compound  symmetry  system  theory  remark  result  measured
Mg4HfTiO8  P2221  -  MACE-MPA-0+D3(BJ) (machine-learned potential)  -  volume per atom 11 Å³ per atom  -
PbZnS₂  R3̄m  -1.5% biaxial strain parallel to (0001)  AM05  -  harmonic mean of the directional hole effective masses 0.286 m_0  -
Cd₂Si₂P₃I₃  Cm  -  LDA  -  formation energy -0.2 eV atom⁻¹  -
alpha-Sn  Fd-3m  -  GFN1-xTB (tight binding)  without LO-TO splitting  top zone-centre optical mode 214 cm-1  Sn (diamond cubic (alpha-Sn), Fd-3m): highest zone-centre phonon 198 cm⁻¹ (film, 300 K, Raman spectroscopy)